ordered Sn0.5Ge0.5O2 in No. 65, +1.5% uniaxial strain parallel to [100] by PBE → largest Ge–ligand distance in the first coordination shell 1.956 Å, average transverse strain -0.228 %
CuCo3 in No. 123 by PET-OMat-S (machine-learned potential) → atomic volume 11.1 Å^3/atom
MgHgS2 in R3m by GLLB-SC → electron effective mass m* 0.16 m0
MoAl5 in P6322, -1% uniaxial strain along [0001] by vdW-DF-C09 → density of electronic states g(E) within roughly 0.4 eV on either side of the Fermi level 0.197 states/eV per atom
MnKRb2O3 in No. 12 by PBE+U → total magnetic moment per atom 0.00 μB/atom
InCsI4 in No. 65 by PBEsol → atomic volume 49.8 Å^3/atom [experiment: InCsI4 (P21/c): volume 47.41 Å³/atom (diffraction)]
SnZnO2 in No. 99 by HSE06@PBE → theoretical smallest direct gap 2.498 eV
orthorhombic perovskite barium titanium oxide, +3% uniaxial strain parallel to [010] by SevenNet-0 (machine-learned potential) → atomic volume 14.0 Å^3/atom [experiment: unstrained BaTiO3 (Amm2): volume 12.87 Å³/atom (diffraction)]